Calculated properties

## zinc-blende aluminum phosphide in F-43m
HSE06 results
calculated energy band gap: 2.44 eV
lab value: band gap 2.5 eV (4 K, excitonic edge of the indirect gap)

## Ga3Al3N4Sb2 in P3m1
rev-vdW-DF2 results
density ρ: 5.190 g/cm^3
average nearest-neighbor distance: 2.155 Å
lattice parameter along the a axis: 3.136 Å
unit-cell edge length c: 22.15 Å
average distance from the Ga site to the atoms in its nearest-neighbour shell: 2.628 Å

## Sr2ZrMnO6 in P4/mmm
PET-OMat-S (machine-learned potential) results
remark: not the ground state
wavenumber of the lowest-lying optical phonon at the Brillouin zone centre (negative if imaginary): 45.16 cm⁻¹

## AuInSn3 in Cc, +1% biaxial strain in the (100) plane
PBE results
remark: doubtful
strain energy per atom: 0.593 meV per atom